compound	symmetry	case	measured	theory	remark	ionization potential [eV]
neighborite (sodium magnesium trifluoride)	-	(001) face, 8.0 Å thin film	-	DFT (LDA)	-	8.33
monoclinic ordered MoS1.5Se0.5	Cm	atomically thin sheet, 2-layer slab	-	HSE06@PBE	doubtful	5.88
Janus SnSSe	-	atomically thin sheet, 1-layer slab	-	SCAN	doubtful	6.61
cubic aluminium nitride (AlN)	F-43m	(110) face, 10.8 Å thin film	AlN (P63mc): ionisation energy = 9.5 eV (air-exposed epitaxial film, unchanged after sputter and anneal, synchrotron ARUPS)	RPBE	-	5.44
tetragonal bismuth oxyselenide (Bi2O2Se)	I4/mmm	(101) face, 11.1 Å thin film	Bi2O2Se (I4/mmm): ionisation energy = 5.1 eV (n-type, valence band level)	HSE06+D3(BJ)	-	5.05
rhombohedral AgScS2 (11-20)	R3m	3.7 Å thin film	-	DFT-PBE	-	5.81
monoclinic ReMoNbS6	Cm	atomically thin sheet, 1-layer slab	-	PBE+D3(BJ)	-	5.66
zincblende aluminium arsenide (110)	-	10.0 Å thin film	AlAs (F-43m): ionisation energy = 6 eV	PBE+D3	-	5.32
hexagonal Ca3SSe2 (11-20)	P-6m2	6.1 Å thin film	-	revPBE+D3(BJ)	-	4.40
ilmenite-type sodium metaniobate (10-11)	-	17.9 Å thin film	-	HSE06+D3(BJ)	-	7.62
3R-MoSSe	R3m	atomically thin sheet, 2-layer slab	-	r2SCAN+rVV10	doubtful	4.74
alpha-quartz silicon(IV) oxide (0001)	-	9.1 Å thin film	SiO2 (amorphous): ionisation energy = 9.4 eV	DFT-PBEsol	-	8.37
tetragonal lutetium orthoniobate (LuNbO4)	I41/amd	(110) face, 7.6 Å thin film	-	DFT-PBE	-	7.21
orthorhombic MoSeTe	Pmn21	atomically thin sheet, 1-layer slab	-	rVV10	doubtful	5.06
scheelite hafnium germanate (001)	-	5.2 Å thin film	-	DFT-PBEsol	-	7.45
tetragonal zinc(II) iodide (ZnI2)	P42/nmc	atomically thin sheet, 1-layer slab	-	r2SCAN+D3(BJ)	-	6.30
β-Ge3N4	P63/m	(0001) surface, 7.8 Å film	-	PBE+D3	-	5.75
monoclinic GaAgBr4	C2/m	atomically thin sheet, 1-layer slab	-	PBE+D3	-	6.03
rhombohedral diindium trioxide (0001)	-	12.3 Å thin film	In2O3 (Ia-3): ionisation energy = 8.15 eV	RPBE	-	6.22
monoclinic ordered Cd0.75Zn0.25O (010)	C2/m	4.9 Å thin film	-	PBE+D3(BJ)	-	4.93
InAlNSb	R3m	(11-20) surface, 3.8 Å film	-	DFT-PBE	-	5.05
Ga3AlP3As	Cm	(010) surface, 3.9 Å film	-	DFT (LDA)	-	5.83
rhombohedral moly disulfide	-	atomically thin sheet, 3-layer slab	MoS2 (2H monolayer, P63/mmc): ionisation energy = 6.02 eV (monolayer, UPS)	PBE+D3(BJ)	doubtful	5.32
monoclinic GeSiN2O (100)	P21	9.6 Å thin film	-	WC	-	6.67
2H-tungsten(IV) telluride	-	atomically thin sheet, 3-layer slab	-	vdW-DF-cx	-	4.77
rhombohedral NbLiS3 (11-20)	R3c	9.5 Å thin film	-	DFT-PBE	-	6.38
trigonal AlIn2As2Sb (11-20)	P3m1	8.6 Å thin film	-	DFT-PBE	-	4.91
WRuO4	P-421m	(100) surface, 9.5 Å film	-	DFT-PBE	-	5.63
ZrTiO4	P2/c	(001) surface, 12.7 Å film	-	DFT (r2SCAN)	-	6.35
monoclinic ordered W0.75Mo0.25S1.5Se0.5	Cm	atomically thin sheet, 1-layer slab	-	DFT (LDA)	doubtful	6.05
trigonal YLa3O6 (11-20)	P3m1	7.7 Å thin film	-	DFT-PBEsol	-	4.13
BiSbTe3	-	atomically thin sheet	-	PBE+D3(BJ)	-	5.11